Computed values

| Crystal | Symmetry | System | experimental value | Method | Remark | Result |
|---|---|---|---|---|---|---|
| orthorhombic VTaO5 | Pmn2_1 | in the TaNbO5 lattice | - | LDA | - | theoretical energy band gap 1.58 eV |
| rock salt AgBr | - | at p = 1.5 GPa | AgBr (Fm-3m) at ambient pressure: volume = 24.07 Å³/atom (diffraction) | PET-OMat-S (machine-learned potential) | - | V/N 24.0 A^3/atom |
| orthorhombic ordered Ga0.2Al0.8P | Imm2 | at p = 0.5 GPa | - | PBEsol | - | lattice constant a 3.860 Å; lattice parameter b 19.29 Å; unit cell dimension c 5.451 Å; volumetric mass density 2.722 g/cm³; average nearest-neighbor distance 2.360 Å |
| tetragonal PbZrBa2O6 | P4/mmm | - | - | SevenNet-l3i5 (machine-learned potential) | without LO-TO splitting | highest-frequency Γ mode without LO–TO splitting 697 cm^-1 |
| ScInN2 | P3m1 | - | - | PET-MAD-S 1.6 (machine-learned potential) | without LO-TO splitting | highest-frequency Γ mode without LO–TO splitting 557 cm^-1 |
| cubic PtK2Cl6 | Fm-3m | in the K2PtBr6 lattice | - | PBE | - | theoretical E_g (direct) 1.998 eV |
| GaAl2As2Sb | P3m1 | - | - | r²SCAN | without LO-TO splitting | highest-frequency Γ mode without LO–TO splitting 376 cm^-1 |
| trigonal TaWSe3Te | P3m1 | +2.4% biaxial strain parallel to (0001) | - | r²SCAN | - | mean density of states in a window of roughly ±0.2 eV centred on E_F 0.454 states/eV per atom |